Compound  Symmetry  Case  Method  Remark  Result  experimental value
LaAlN₂  Pna2₁  -  DFT (r2SCAN)  -  density 5.37 g/cm^3; energy above the convex hull of competing phases 124 meV per atom; E_coh per atom 5.75 eV/atom  -
NbFeRuAl  P4/nmm  (112) surface, spin-restricted  DFT (r2SCAN)  -  vacuum work function 4.48 eV  -
GeSiAs  R-3m  -  r²SCAN+D4  -  density 4.28 g/cm^3; energy above the convex hull of competing phases 64 meV per atom  -
Ba₂ZrTe₂Se₂  I4/mmm  -  r²SCAN+rVV10  -  net magnetization 0.00 Bohr magnetons per atom  -
MgBeSe₂  I-42d  -  r²SCAN+rVV10  -  computed min. direct gap 3.17 eV  -
Mg₅ZnSb₄  P3m1  temperature: 300  Boltzmann equation in r²SCAN  -  BTE-calculated mean phonon thermal conductivity κ_ph at 300 K using the r²SCAN functional 1.01 W m-1 K-1; lattice thermal conductivity along the least conductive direction at 300 K (BTE, r2SCAN) 0.83 W m-1 K-1; κ_L anisotropy (max/min) at 300 K from the r²SCAN phonon BTE 1.34; mean relative phonon linewidth at 300 K (BTE, r2SCAN) 7.38 %; off-diagonal share of the lattice thermal conductivity at 300 K from r2SCAN Boltzmann transport 22.06 %  -
La₃PdGa₃Si₂  P-62m  spin-orbit: if heavy  phonons alone in r²SCAN, at 300 K  -  intrinsic (phonon-limited) resistivity ρ_e-ph at T = 300 K (r²SCAN plus SOC correction, if any) 139.76 micro-ohm cm; electron λ_mfp (300 K, r2SCAN, any SOC correction applied) 2.9 nm  -
wurtzite AlP  P63mc  -  r²SCAN+rVV10  -  incompressibility 92 GPa  AlP (F-43m): bulk modulus 95 GPa
beta-divanadium nitride  -  (10-10) surface  DFT (r2SCAN)  -  vacuum work function 3.37 eV  -
NiRuAl2  P4/mmm  (101) surface, no spin  DFT (r2SCAN)  -  surface energy 2.61 J/m²  -
Rb3Ag2GaS4  P21/c  -  r²SCAN+rVV10  -  incompressibility 21 GPa  -
MgAl2O4 spinel  Fd-3m  -  DFT (r2SCAN)  -  percentage of the positive CTE contribution offset by negative-Grüneisen modes at 300 K (r2SCAN) 2 %; orientationally averaged coefficient of linear thermal expansion α_L at 300 K from fully quasiharmonic r²SCAN calculations 5.8 10⁻⁶/K  linear thermal expansion coefficient 9 10⁻⁶/K (spinel, nominal average)
Mg₁₃O₁₂(O₂)  R-3  -  r²SCAN, harmonic  -  min ω_opt(Γ) (r2SCAN, < 0 if imaginary) 224 1/cm; highest Γ-point phonon frequency without LO-TO splitting (r2SCAN) 1086 1/cm; ω_min at cell-doubling q-points (r2SCAN, negative if imaginary) 133 1/cm; r²SCAN minimum phonon frequency (negative if imaginary, otherwise set to 0) 0 1/cm; maximum phonon frequency (r2SCAN) 1086 1/cm; mean vibrational frequency from the r²SCAN functional 394 1/cm  -
Sc₂MoO₆  P2/c  -  r²SCAN+U  -  density 4.80 g/cm^3; energy above the convex hull of competing phases 23 meV per atom  -
Zr₂TiS₃Cl₃  Pmmn  -  r²SCAN+rVV10  -  ΔR between polarizations at 633 nm 9 points  -
Li5Ni4GaTi2O12  C2  (111) surface  DFT (r2SCAN)  may be polar  surface energy 1.34 J/m²  -
NdTiTaO₆  Pna2₁  -  DFT (r2SCAN)  -  ΔE_f -3.46 eV/atom  -
Zn₄Ga₂Te₅  I4₁/amd  -  hybrid DFT (HSE06)  -  computed band-gap energy 0.63 eV  -
MgTiAs₂O₆  P3m1  temperature: 300  Boltzmann equation in PET-MAD, on a structure that the potential relaxed and DFT didn't  -  average phonon thermal conductivity at 300 K from Boltzmann transport with an ML potential 4.66 W m-1 K-1; highest principal lattice thermal conductivity at 300 K from the Peierls–Boltzmann equation with a machine-learned force field 4.80 W m-1 K-1; smallest eigenvalue of κ_lat (ML potential, phonon BTE, T = 300 K) 4.37 W m-1 K-1; highest-to-lowest directional ratio of lattice thermal conductivity κ_l at 300 K obtained by solving the BTE with a machine learning potential (MLP) 1.10; isotropic average of κ_l at 300 K in the absence of isotopic disorder (MLFF-based Boltzmann transport calculation) 4.68 W m-1 K-1; mean ratio of phonon linewidth to phonon frequency at 300 K from the Boltzmann equation with MLIP force constants 4.30 %  -
potassium pentavanadate  P-1  -  Slack's formula on r²SCAN+rVV10's elastic constants  -  lattice thermal conductivity at 300 K from the Slack model 0.2 W m-1 K-1  -
SiClF3  R3m  -  BSE on r²SCAN  -  chlorine K-edge XANES linear dichroic signal 0.71 Mb; BSE core-exciton binding energy of the first Cl K-edge peak 4.4 eV  -
Sr₄Dy₂NiAl₂O₁₁  Immm  -  hybrid DFT (HSE06)  4f levels left out  computed min. direct gap 4.08 eV  -
KV₃O₆(SeO₃)₂  Cm  -  DFT (r2SCAN)  -  mean atomic volume 15.8 A^3/atom  KV3O6(SeO3)2 (P63): volume 13.91 Å³/atom (298 K, diffraction)
SrGe(BO₃)₂  R-3  -  hybrid DFT (HSE06)  -  computed min. direct gap 6.81 eV  -